DFT results

[DFT (r2SCAN)] fcc Fe (Fm-3m), Ge substituting for Fe, 1 in 27: a-axis length = 3.646 angstrom, mean dopant-site bond length (CN = 12) = 2.571 angstrom, lattice volume change on a per-atom basis = -0.577 %
[DFT (LDA)] Au2Ag3 (R-3m): softest optical mode frequency at q = 0 (negative if unstable) = 38.71 cm-1
[r2SCAN+D3(BJ)] ZrS2I2 (P-1), 2D form, 1L nanosheet: EA = 4.56 eV
[HSE06+D3] SnPtS2Se2 (C2/m), 2D form, 2 ML: cleaving energy = 0.29 J/m²
[DFT (r2SCAN)] Ni3Sn (P63/mmc), substitutional Rh on the Ni site (RhNi), site fraction 1/18: ΔE_sub = -0.12 eV
[hybrid DFT (HSE06)] Sc9ZrIn2 (P4/mmm), substitutional Hf on the Sc site (HfSc) (site 2 of 4), 11.1% Hf doping: density of states within about 0.4 eV of the Fermi energy = 0.912 states/eV per atom
[DFT (r2SCAN)] MgZrPtAg (F-43m): density of states within about 0.2 eV of the Fermi energy = 0.646 states/eV per atom, Fermi-surface average of v_F = 4.496 10⁵ m/s
[hybrid DFT (HSE06)] TiAu, (100) film, about 14 Å thick, with Cu for the outermost Au: calculated band gap = 0.00 eV
[DFT (r2SCAN)] TaV5CrGa (Pmm2): density of states within about 0.4 eV of the Fermi energy = 1.020 states/eV per atom, G_VRH = 77.36 GPa, E_VRH = 205.2 GPa, energy of mixing ΔE_mix (reference states: V6CrGa and Ta6CrGa, both in space group Pm-3) = 38.96 meV/atom, polycrystalline Poisson's ratio ν (Hill average) = 0.326, longitudinal sound velocity v_l (polycrystalline) = 5.968 km s⁻¹
[hybrid DFT (HSE06)] β-CuAlCl4: calculated widest band gap in the vicinity of the Fermi level = 4.591 eV, calculated E_LUMO − E_HOMO = 4.591 eV; vs observed: CuAlCl4 (P-42c): optical gap = 4.3 eV (powder, diffuse reflectance edge)
[hybrid DFT (HSE06)] Sc2NiGa, (110)-oriented slab, about 9 Å thick, orientation given in the ordered crystal's axes, with copper in place of the outermost nickel: work function Φ = 3.83 eV
[mBJ] wurtzite GaN (P63mc), substitutional Hf on the Ga site (HfGa), site fraction 1/18: 589 nm reflectivity = 8.542 %, refractive index at 589 nm = 1.824, 589 nm extinction coefficient = 0.044, refractive index at 193 nm = 2.942
[r2SCAN+D3(BJ)-ATM] Cu6Al (R-3m), (11-20) surface, 3.9 Å film: work function Φ = 4.53 eV
[r2SCAN+D3(BJ)] HfZr2S2TeSe3 (Cm): enthalpy of formation = -1.58 eV atom⁻¹
[rVV10] H3Sn2PCO3Cl2 (P-1), substitutional As on the P site (AsP), site fraction 1/4: ΔE_sub = 3.22 eV
[DFT (r2SCAN)] Ta4N3 (Fmmm): V/N = 11.8 Å³/atom